According to LDA, C15 TiCo2 (Fd-3m, cubic) has a volume of 11.4 Å³ per atom. Measurements on it find a volume of 12.55 Å³/atom (diffraction).
According to PET-MAD-S 1.6 (machine-learned potential), cubic boron arsenide (F-43m, cubic) has a shear modulus (Hill average) of 119.6 GPa, a Young's modulus (Hill average) of 274.2 GPa, an elastic constant C11 of 251.7 GPa, an elastic constant C12 of 67.85 GPa, an elastic constant C44 of 142.7 GPa and a Poisson's ratio (Hill average) of 0.146. When it is measured, the shear modulus is 128 GPa (cubic), the Young's modulus is 388 GPa (cubic, single crystal), the C11 is 285 GPa (zinc blende, single crystal, surface acoustic waves and picosecond ultrasonics), the C12 is 76 GPa (single crystal, 295 K, picosecond interferometry), the C44 is 149 GPa (zinc blende, single crystal, 300 K, picosecond ultrasonics with literature bulk modulus) and the Poisson's ratio is 0.22 (cubic).
At the LDA level, Ni6SbTe2 (I4mm) shows a density of states within about 0.2 eV of the Fermi level of 0.706 states/eV per atom.
According to PBEsol, orthorhombic titanium niobium silicide TiNbSi4 (F222, orthorhombic) has a longest distance from Nb to its first shell of neighbours of 2.788 Å.
According to PBE, ZrO2 (P42/nmc) (-1.2% biaxial strain in the (110) plane) has a computed band gap of 3.97 eV. When unstrained ZrO2 (tetragonal, P42/nmc) is measured, the band gap is 5.8 eV.
At the PET-OMat-S (machine-learned potential) level, RuCo3Si8 (C2/m) (remark: without LO-TO splitting) shows a highest zone-center phonon frequency of 355 cm⁻¹.
According to PBE, a 2D sheet of W2MoTe2SSe3 (+0.75% in-plane biaxial strain) has a hole mass (harmonic mean over directions) of 0.506 m_e, an energy relative to the unstrained cell of 1.353 meV/atom and a mean in-plane stress, positive in tension of 0.947 N/m.
According to PBEsol, AgLiH2O2 (Pm) has a volume of 10.2 Å³ per atom.
According to PBE, rhombohedral copper manganese selenide CuMnSe2 (R-3m, rhombohedral) has a density of states within about 0.2 eV of the Fermi level of 0.269 states/eV per atom, a mean Fermi velocity of 6.781 10⁵ m/s, a spin polarisation near the Fermi level of 93.86 % and a largest spin moment on one atom of 3.921 μB.
At the MACE-MPA-0+D3(BJ) (machine-learned potential) level, orthorhombic In3Al3AsSb5 (Pmm2, orthorhombic) (biaxial ε_∥ = +1%, (001) plane) shows an energy relative to the unstrained cell of 1.048 meV/atom and a mean in-plane stress, positive in tension of 0.545 GPa.
According to LDA, tetragonal strontium zirconium ruthenium oxide Sr2ZrRuO6 (I4/m, tetragonal) has a density of states within about 0.4 eV of the Fermi level of 0.347 states/eV per atom, a spin polarisation near the Fermi level of -40.74 % and a largest spin moment on one atom of 1.348 μB.
At the PBEsol level, orthorhombic Fe-Ni compound FeNi2 (Cmmm, orthorhombic) shows a net magnetic moment of 1.35 μB per atom. Experiment gives FeNi2 (alloy, Fm-3m) a saturation moment per atom of 1.444 μB (2 K, SQUID).
At the PBEsol level, rhombohedral Li-Co-Cu-In compound Li4CoCuIn2 (R3m, rhombohedral) shows a density of states within about 0.2 eV of the Fermi level of 0.530 states/eV per atom, a spin polarisation near the Fermi level of -16.03 % and a largest spin moment on one atom of 0.302 μB.
According to PBE, orthorhombic hafnium dioxide (Pca21, orthorhombic) (biaxial ε_∥ = +0.75%, (001) plane) has a mean electron effective mass of 1.94 electron masses.
At the r2SCAN+rVV10 level, trigonal Te (P3121) (at 3 GPa) (remark: without LO-TO splitting) shows a highest zone-center phonon frequency of 135 cm⁻¹. Measurements on Te (P3221) at ambient pressure find a highest zone-centre phonon of 141 cm⁻¹ (Raman at room temperature).
According to revPBE, cubic dicopper oxide (Pn-3m, cubic) has a lowest optical phonon at the zone centre (negative if imaginary) of 87.60 cm⁻¹.
According to PBEsol, cubic SrVO3 (Pm-3m, cubic) (biaxial ε_∥ = -1.2%, (110) plane) has a volume of 10.9 Å³ per atom. In the lab, unstrained SrVO3 (Pm-3m) shows a volume of 11.33 Å³/atom (diffraction).
At the PBEsol level, Cd2SSe (P3m1) (+1.5% uniaxial strain along [0001]) (remark: without LO-TO splitting) shows a highest zone-center phonon frequency of 261 cm⁻¹.
According to PBE, tetragonal Ni-Ru compound NiRu (P4/mmm, tetragonal) (same cell size and shape as NiFe) has a mean distance to the nearest neighbour of 2.511 Å and a mean distance from the Ru site to its 12 nearest neighbours of 2.519 Å.
According to PET-MAD-S 1.6 (machine-learned potential), a sheet of Ti2W2MoS10 has a formation energy of -1.09 eV per atom.
At the LDA level, CoNiO2 (P2/m) (+1.2% biaxial strain in the (001) plane) shows a longest distance from Co to its first shell of neighbours of 2.064 Å and a strain normal to the (001) plane of -1.041 %.
According to PBEsol, monoclinic Nb-W-Mo compound Nb2W2Mo (C2/m, monoclinic) (biaxial ε_∥ = -1%, (001) plane) has a density of states within about 0.2 eV of the Fermi level of 0.510 states/eV per atom, an energy relative to the unstrained cell of 3.464 meV/atom and a mean in-plane stress, positive in tension of -3.522 GPa.
According to rigid-ion Morse (force field), SnSiO4 (P2) (-3% uniaxial strain along [010]) has a volume of 14.4 Å³ per atom.
At the PBE level, tetragonal sodium bismuth zirconium oxide NaBiZr2O6 (P4mm, tetragonal) shows a mean distance to the nearest neighbour of 2.116 Å, a lattice constant a of 5.857 Å, a lattice constant c of 4.301 Å and a mean distance from the Zr site to its first shell of neighbours of 1.952 Å.